Calculated properties

- B5PAsSb3 (R3m): r2SCAN+rVV10 calculated bandgap 0.63 eV
- Ti<sub>2</sub>CuPdAl<sub>2</sub> (C2/m, monoclinic): GGA-PBEsol compression modulus 141 GPa
- MoGaAs (P4/nmm, tetragonal): GGA-PBEsol compression modulus 173 GPa
- zinc-blende MnN (F-43m): GGA-PBEsol compression modulus 297 GPa; vs experiment: MnN (I4/mmm): bulk modulus = 173 GPa (powder, X-ray diffraction in a diamond anvil cell)
- AlBNAs (Pmm2): LDA calculated bandgap 0.00 eV
- Ga2Al3P5 (R3m), at 1 GPa: r²SCAN static dielectric constant κ 10.1
- V<sub>6</sub>IrGa (Pm-3, cubic): PET-OMat-S (machine-learned potential) (remark: without LO-TO splitting) top zone-centre optical mode 315 1/cm
- PtSSe (C2/m), +2.4% biaxial strain in the (100) plane, other dimensions held: HSE06+D3(BJ) calculated minimum direct band gap 1.439 eV, elastic strain energy 16.45 meV atom⁻¹, average in-plane normal stress (+ tensile, − compressive) 5.271 GPa
- Ti6Nb3NiPd2 (Cmmm): HSE density of states N(E) averaged over approximately E<sub>F</sub> ± 0.4 eV 0.744 states/eV per atom
- K<sub>2</sub>GaH<sub>5</sub> (P4/mmm, tetragonal): N12 lowest zone-centre optic mode frequency (negative when imaginary) 87.30 1/cm, mean clamped-ion dielectric constant 3.384, zero-frequency electronic refractive index (directional average) 1.840
- Cu<sub>2</sub>CdSiSTe<sub>2</sub>Se (Cm, monoclinic), under +3.6% shear between [100] and [010]: DD-r2SCANH calculated bandgap 1.30 eV
- V<sub>2</sub>MoN<sub>3</sub> (R32, rhombohedral), in the unit cell of Ta<sub>2</sub>MoN<sub>3</sub>: PBEsol+DMFT largest long-lived d-shell local moment in the paramagnetic state 0.193 μB, largest unscreened (instantaneous) d-shell local moment 1.720 μB, m*/m<sub>band</sub> 1.270